First-principles data

| Crystal | Space group | Case | Functional | Remark | Volume [Å³/atom] | experiment |
|---|---|---|---|---|---|---|
| Al2PAs | R3m | - | PBE+D3(BJ) | - | 21.5 | - |
| rhombohedral CdCl2 | R-3m | -0.75% strain applied along the [1-100] axis | PBE+D3(BJ) | - | 24.9 | unstrained CdCl2 (R-3m): volume = 24.94 Å³/atom (diffraction) |
| Pt8Al2Te | P4/mmm | - | SevenNet-0 (machine-learned potential) | - | 16.7 | - |
| rock-salt KI | - | at 8 gigapascals | SCAN | - | 32.8 | KI (Fm-3m) at ambient pressure: volume = 43.78 Å³/atom (diffraction) |
| hexagonal Ag2O | P-3m1 | - | DFT (PBEsol) | - | 13.9 | Ag2O (Pn-3m): volume = 17.98 Å³/atom (diffraction) |
| cubic CoMo | Pm-3m | - | DFT (LDA) | not the ground state | 12.6 | - |
| rhombohedral In4PAsSb2 | R3m | - | DFT (PBEsol) | - | 30.6 | - |
| α-quartz SiO2 | P3221 | at 4.5 gigapascals | BKS (force field) | - | 11.6 | SiO2 (P3121) at ambient pressure: volume = 12.58 Å³/atom (diffraction) |
| orthorhombic Ti2ScKO6 | Pmm2 | - | DFT (PBEsol) | - | 12.3 | - |
| LiNaTa2O6 | P4/mmm | - | DFT (PBEsol) | - | 12.3 | - |
| C40 VSi2 | - | - | DFT (PBE) | - | 12.8 | volume = 12.82 Å³/atom (diffraction) |
| tetragonal Pb4C3Ge | P-4m2 | ε_biax = -3% in the (001) plane | PET-OMAD-S (machine-learned potential) | - | 20.7 | - |
| In2AlGaAs3Sb | Amm2 | Amm2 order with 50% unlike pairs | PET-MAD-S 1.6 (machine-learned potential) | - | 27.1 | - |
| rhombohedral NiO | R-3m | ε_biax = +2% in the (0001) plane | DFT (PBEsol) | - | 8.9 | unstrained NiO (Fm-3m): volume = 9.11 Å³/atom (diffraction) |
| monoclinic ZnHgCd2Te4 | Cm | - | PET-OMat-S (machine-learned potential) | - | 33.2 | - |
| orthorhombic WTa3S8 | Imm2 | ε_biax = -1.2% in the (010) plane | PBE+D3(BJ) | - | 17.7 | - |
| tetragonal HfCo2Si2 | I4/mmm | - | DFT (PBE) | - | 13.3 | - |
| orthorhombic MoW3O12 | Amm2 | +1.2% strain applied along the [010] axis | DFT (PBE) | - | 14.4 | - |
| monoclinic Al3GaB2As6 | Cm | - | PET-OMat-S (machine-learned potential) | - | 20.1 | - |
| rhombohedral TlGeI3 | R3m | - | DFT (r2SCAN) | - | 43.7 | - |
| hexagonal Al6RuNi | P-6m2 | - | PET-OMat-S (machine-learned potential) | - | 15.1 | - |
| tetragonal Pb2LiZr | P4/nmm | - | PET-MAD-S 1.6 (machine-learned potential) | - | 22.7 | - |
| tetragonal SnGeTe2 | P4/mmm | ε_biax = +2% in the (100) plane | DFT (PBEsol) | - | 29.3 | - |
| rhombohedral Pb2Pt3TeS | R3m | -0.5% strain applied along the [0001] axis | PET-OMAD-S (machine-learned potential) | doubtful: it relaxed to a cell whose proportions differ from the given one's by over 8% | 21.9 | - |